Simulation summary

Crystal	Space group	Theory	Result	experiment
BaCaTi2O6	R3	r2SCAN	calculated least direct gap 2.95 eV	-
zinc molybdate	Fd-3m	HSE06	calculated least direct gap 5.51 eV	ZnMoO4 (P2/c): optical gap = 3.17 eV (at an unstated temperature, by optical absorption, on a powder of microcrystals)
LiLuTe2	R-3m	HSE06	calculated least direct gap 3.16 eV	-
bismuth selenoiodide	Pmmn	HSE06	calculated least direct gap 1.32 eV	BiSeI (Pnma): smallest direct gap = 1.39 eV (film, room-temperature photoluminescence peak)
NaSn2Cl5	I4/mcm	r2SCAN+rVV10	calculated least direct gap 3.25 eV	-
TlAgSe	Pnma	r2SCAN	calculated least direct gap 0.93 eV	-
KNa2BP2	C2/m	r2SCANh	calculated least direct gap 2.90 eV; density 1.72 g/cm³	-
Li2Si3B2O10	Fdd2	HSE06	calculated least direct gap 8.01 eV	-